Simulation summary

- Ga4TeSeS2 (P3m1): PBE+D3(BJ) atomic volume 24 Å^3/atom
- PtLi2P2O7 (Imma): PBE+U atomic volume 13 Å^3/atom
- Ir (iridium): r2SCAN average DOS within approximately ±0.2 eV of the Fermi level 0.882 states/eV per atom, average electron speed at the Fermi level 8.154 10⁵ m/s
- SnFeBa2O6 (P4/mmm), -2.25% uniaxial strain along [001]: PBEsol a-axis lattice constant 4.077 Å, c-axis lattice parameter 7.797 Å, mass density 6.984 g cm⁻³, mean nearest-neighbour distance 2.117 Å, shortest Sn–X distance (X in the first shell) 2.039 Å, d_max from Sn to its first coordination shell 2.069 Å
- VTiO4 (I-4m2), +2% biaxial strain in the (110) plane: PBEsol atomic volume 11 Å^3/atom
- ordered Cd0.5Zn0.5PS3 (C2), +2% biaxial strain in the (001) plane: PBE+D3(BJ) (remark: doubtful) hole effective mass (harmonic mean over directions) 0.893 m_0
- Al (Fm-3m), -2.4% biaxial strain in the (110) plane: LDA density of states at the Fermi energy 0.403 states/eV per atom, average electron speed at the Fermi level 14.78 10⁵ m/s
- ordered Cd0.5Mg0.5S (P3m1): PBE+D3(BJ) (remark: doubtful: the cell isn't fully relaxed) formation energy per atom -1.1 eV per atom
- beta-silicon nitride (P63/m): r2SCAN lowest Γ-point phonon frequency excluding acoustic modes (imaginary reported as negative) 185.3 cm^-1, relative permittivity εr (electronic contribution, averaged over directions) 4.005; vs expt.: electronic permittivity = 4
- Hg2F (P-3m1): rVV10 average DOS within approximately ±0.2 eV of the Fermi level 0.249 states/eV per atom, average electron speed at the Fermi level 10.16 10⁵ m/s
- beta-silicon carbide, +1.5% shear strain between [001] and [110]: LDA E_strained − E_unstrained 1.790 meV atom⁻¹, tangential stress 3.781 GPa
- Li3Co2VO6 (C2/m), -3% uniaxial strain along [010], other dimensions held: PBEsol maximum local spin moment 1.501 Bohr magnetons, E_strained − E_unstrained 8.901 meV atom⁻¹, applied uniaxial stress (σ > 0 for tension) -11.28 GPa